DFT results

compound, symmetry, system, functional, remark, result, experiment
MoSTe, R3m, "sheet, 1 layer", DFT (r2SCAN), doubtful, electron affinity 4.96 eV, -
InAlSb2 (indium aluminum antimonide), "P3m1, trigonal", "(11-20) facet, slab thickness = 6.7 Å", PBE0@PBE, -, calculated smallest direct gap 2.193 eV, -
Ge2BiSbTe5, "Cm, monoclinic", "(010) facet, slab thickness = 9.1 Å", PET-MAD-S 1.6 (machine-learned potential), -, surface energy 0.22 J/m2, -
ZrPdTe4, C2/m, -, DFT (PBEsol), -, volume 26.3 Å³/atom, -
Zr3MoN4 (zirconium molybdenum nitride), "P-6m2, hexagonal", "(11-20) facet, slab thickness = 6.2 Å", DFT (PBE), -, surface energy 1.80 J/m2, -
GaAlN2 (gallium aluminum nitride), "P3m1, trigonal", "(11-20) facet, slab thickness = 4.7 Å", PET-OMat-S (machine-learned potential), -, surface energy 2.02 J/m2, -
zirconium nitride, -, "(10-10) slab, ~8 Å thick", DFT (PBEsol), -, work function 3.44 eV, -
NiAs-type PtSn, -, "Ag atom occupying a Pt lattice site, 25% Ag doping", TPSS, -, density of states within about 0.4 eV of the Fermi level 0.423 states/eV per atom, -
SnSSe, Cm, "sheet, 1 layer", PBE+D3(BJ), doubtful, ionization energy 6.01 eV, -
H5As2PO10, "P-1, triclinic", -, MACE-MPA-0+D3(BJ) (machine-learned potential), -, shear modulus (Hill average) 18.63 GPa; Young's modulus (Hill average) 46.22 GPa; highest zone-centre vibration of the computed cell 3270 cm⁻¹; energy of mixing from H5As3O10 and H5P3O10 in the P-1 structure 53.05 meV/atom; Poisson's ratio (Hill average) 0.240, -
intermetallic FePdNi, "Imm2, orthorhombic", "(010) facet, slab thickness = 8.8 Å", BLYP, -, net magnetic moment 1.31 μB/atom, -
delta-Al3Ni2, -, -, EAM (force field), -, volume 13.4 Å³/atom, -
Sn2SiGe, "Imm2, orthorhombic", "(110) facet, d_slab = 12.4 Å, hydrogen termination", optB86b-vdW, -, electron affinity 4.22 eV, -
Ga4PAs3, "Amm2, orthorhombic", "Te atom occupying an As lattice site (site 1 of 2), doped at 1 in 12, biaxially strained by -1.5% in the (001) plane", DFT (PBEsol), -, lattice constant a 3.905 Å; lattice constant b 7.806 Å; lattice constant c 11.52 Å; mean distance from the doped site to its 4 nearest neighbours 2.650 Å; change in volume per atom 1.576 %, -
ScGe2SbS5, "P3m1, trigonal", -, DFT-LDA, doubtful: it includes the strain energy of another functional's geometry, formation energy -0.80 eV/atom, -
intermetallic InAuPdSn, "P3m1, trigonal", -, PET-MAD-S 1.6 (machine-learned potential), -, lowest optical phonon at the zone centre (negative if imaginary) 79.48 cm⁻¹, -
molybdenum diselenide, -, "vanadium atom occupying a Mo lattice site in a sheet, 8.33% V doping", DFT-LDA, -, work function 5.51 eV, -
intermetallic TiVMnCo, "P4mm, tetragonal", -, DFT (PBE), -, net magnetic moment 0.20 μB/atom, -
YLuSe2F2, R-3m, "neutral F vacancy, 24-atom cell, from the pure elements", PET-MAD-S 1.6 (machine-learned potential), -, formation energy 5.20 eV, -
TiNiSi4 (titanium nickel silicide), "R-3m, rhombohedral", "(11-20) facet, slab thickness = 9.1 Å", DFT (PBEsol), -, surface energy 1.64 J/m2, -
B1 scandium monosulfide, -, "(001) facet, slab thickness = 15.4 Å", DFT (PBEsol), -, calculated band gap 0.00 eV, "bulk ScS (Fm-3m): band gap 0 eV (metallic, no gap)"
B3 beryllium telluride, -, -, hybrid DFT (HSE06), -, calculated band gap 2.62 eV, band gap 2.8 eV (indirect)
TlGaPAs, "R3m, rhombohedral", -, DFT (PBEsol), -, volume 24.8 Å³/atom, -
Pb2TeS, "R-3m, rhombohedral", "Se atom occupying a S lattice site, -1.5% (0001) biaxial strain ({111} of the parent cubic lattice), 25% Se-doped", DFT (PBE), -, lattice constant a 4.371 Å; lattice constant c 22.32 Å; mean distance from the doped site to its 6 nearest neighbours 3.071 Å; change in volume per atom 0.877 %, -
cobalt aluminide, "R-3m, rhombohedral", -, DFT (PBE), -, volume 13.0 Å³/atom, -
Au5Sn, R32, -, DFT (r2SCAN), -, lattice constant a 5.107 Å; lattice constant c 14.67 Å, "a = 5.092, c = 14.333 Å (diffraction)"
chernovite (yttrium arsenate), -, "(110) facet, slab thickness = 5.0 Å", SevenNet-l3i5 (machine-learned potential), -, surface energy 0.76 J/m2, -
Zn3SSe2, P63mc, "(10-10) surface, 3.4 Å film", DFT (PBE), -, mean distance to the nearest neighbour 2.339 Å; distance between the film's outermost nuclei 2.035 Å; shortest distance between two atoms 2.268 Å, -
yttrium niobate, "P2/c, monoclinic", -, DFT (PBEsol), -, lattice constant a 5.090 Å; lattice constant b 5.396 Å; lattice constant c 5.283 Å; β of the conventional cell 96.10 °, -
ZrCuSiAs, "P4/nmm, tetragonal", "(100) facet, slab thickness = 7.3 Å", DFT (PBE), -, density of states within about 0.2 eV of the Fermi level 0.525 states/eV per atom, -
VTaNbC3 (vanadium tantalum niobium carbide), "Imm2, orthorhombic", "(010) facet, slab thickness = 4.4 Å", DFT-LDA, -, density of states within about 0.2 eV of the Fermi level 0.422 states/eV per atom, -
intermetallic NiCu, "P-6m2, hexagonal", -, DFT (PBEsol), -, lattice constant a 2.465 Å; lattice constant c 4.094 Å; density 9.427 g/cm³; mean distance to the nearest neighbour 2.465 Å; shortest distance between two atoms 2.465 Å, -